α-Mg2P2O7 (P21/c): calculated and measured properties

Density
- calculated, r2SCAN meta-GGA: 3.09 g/cm³
- expt.: 3.058 g/cm³ (monoclinic)
- expt.: 3.06 g/cm³ (monoclinic)

Static dielectric constant
- calculated, DFT (PBEsol): 6.95
- calculated, r2SCAN meta-GGA: 6.54
- expt.: 6.1 (α, ceramic, microwave frequency)

Volume
- calculated, DFT (PBEsol): 10.95 Å³/atom
- calculated, MACE-MPA-0 (machine-learned potential): 11.21 Å³/atom
- calculated, r2SCAN meta-GGA: 10.88 Å³/atom
- expt.: 10.82 Å³/atom (296 K, diffraction)
- expt.: 10.84 Å³/atom (diffraction)